Crystal & Space group & System & Functional & Remark & Result & lab value \\
\hline
anti-La2O3-type trimagnesium dinitride & - & - & HSE & - & magnetization M 0.00 μB per atom & - \\
Nb$_4$Na$_2$O$_{11}$ & R3c, #161 & - & r²SCAN & - & ρ 4.80 g/cm³; energy above the convex hull of competing phases 7 meV per atom; crystal binding energy relative to isolated atoms 6.29 eV per atom & Nb4Na2O11 (C2/c): density = 4.82 g/cm³ (X-ray density) \\
Cs3CoF6 & Fm-3m & - & r2SCAN+U & - & calculated E$_{gap}$ 2.59 eV & - \\
CaIn7Ga & Fmm2 & - & r2SCAN, for the best-conducting or the mean polarisation & - & ħω_p of the lowest plasmon (most conductive polarisation or polarisation average) 11.55 eV & - \\
dirhodium trioxide(II) & - & - & r²SCAN & - & dn_avg/dP -6.95 10⁻³ per GPa; largest stress-optical coefficient 24.62 per TPa; max. AOFM for longitudinal acoustic waves 43.28 10⁻¹⁵ s³/kg; largest Brillouin scattering figure of merit n⁷p²/ρv 1017 10⁻⁹ m² s/kg & - \\
YSrS$_2$ & R$\bar{3}$m, #166 & wavelength: 633, thickness: 10 & PBEsol, from the optical spectrum & - & free-carrier plasma energy 4.63 eV & - \\
Rh$_2$VB$_2$ & P3$_1$, #144 & - & r²SCAN & the magnetic order is undecided & site magnetic moment (max.) 0.63 Bohr magnetons; μ$_{0M}$ 0.00 T; abs(P(E$_F$)) 0.0 %; energy gain of the FM state over the most stable alternative spin configuration -4 meV per magnetic atom & - \\
ZnSb$_2$O$_6$ (zinc antimonate) & P$\bar{3}$1m, #162 & - & r²SCAN & - & V/N 11.6 Å^3/atom & ZnSb2O6 (P42/mnm): volume = 11.19 Å³/atom (diffraction) \\
La3MnAlS7 & P63 & - & r²SCAN & - & site magnetic moment (max.) 4.24 Bohr magnetons; μ$_{0M}$ 0.00 T; energy gain of the FM state over the most stable alternative spin configuration -95 meV per magnetic atom & - \\
Mg(ClO$_2$)$_2$ (magnesium chlorite) & P2$_1$/m, #11 & - & r2SCAN+rVV10 & - & magnetization M 0.00 μB per atom & - \\
AlAcSrO$_4$ & I4mm, #107 & - & r²SCAN & - & formation energy per atom -3.41 eV per atom & - \\
B$_2$O$_3$ (diboron trioxide) & C2, #5 & - & r2SCAN+rVV10 & - & min. optical phonon freq. (Γ point) 41 cm-1; maximum zone-center phonon frequency with LO-TO splitting 1582 cm-1 & - \\
delafossite ScAgO$_2$ & R$\bar{3}$m, #166 & - & r²SCAN & without LO-TO splitting & highest phonon wavenumber at q = 0 (without LO–TO splitting) 638 cm-1 & - \\
LiRaCl3 & P4/mbm & - & time-dependent LDA & - & main EELS peak energy (TDDFT) 22.7 eV & - \\
Ti4InAlC2 & P-6m2 & - & r²SCAN & - & ρ 5.11 g/cm³; energy above the convex hull of competing phases 3 meV per atom; DOS at E$_F$ 0.30 per eV per atom & - \\
AgBr & P-3m1 & - & vdW-DF-cx & - & V/N 26.9 Å^3/atom & AgBr (Fm-3m): volume = 24.07 Å³/atom (diffraction) \\
NaTaB$_2$O$_6$ & R$\bar{3}$, #148 & - & HSE06, on the structure from r2SCAN & - & ε$_∞$ (HSE06) 3.15 & - \\
BiSn$_2$K$_2$As & Pca2$_1$, #29 & - & r²SCAN & - & magnetization M 0.00 μB per atom & - \\
PtK$_2$H$_2$F$_2$ & I4/mmm, #139 & - & r²SCAN & - & site magnetic moment (max.) 0.30 Bohr magnetons; μ$_{0M}$ 0.00 T; abs(P(E$_F$)) 0.0 %; energy gain of the FM state over the most stable alternative spin configuration -12 meV per magnetic atom & - \\
BiPb$_2$Tl & I4/mmm, #139 & - & r2SCAN+rVV10 & - & ρ 11.22 g/cm³; energy above the convex hull of competing phases 40 meV per atom; crystal binding energy relative to isolated atoms 2.75 eV per atom; DOS at E$_F$ 0.47 per eV per atom & - \\
TaAlPb$_2$O$_6$ & Fm$\bar{3}$m, #225 & - & r²SCAN & - & V/N 12.1 Å^3/atom & - \\
GaAgSiTe$_4$ & I$\bar{4}$, #82 & - & a fit to the RPA's screening (on r2SCAN's bands) & - & range-separation parameter μ 1.17 Å⁻¹ & - \\
Cd$_2$PdLi & Fm$\bar{3}$m, #225 & - & r²SCAN & - & ρ 8.24 g/cm³; energy above the convex hull of competing phases -36 meV per atom; crystal binding energy relative to isolated atoms 2.37 eV per atom; DOS at E$_F$ 0.32 per eV per atom & - \\
Pt$_3$La$_4$ & I$\bar{4}$3d, #220 & - & PBEsol, at 300 K with vibrations & - & PBEsol volume at 300 K including vibrational effects 26.43 Å^3/atom & - \\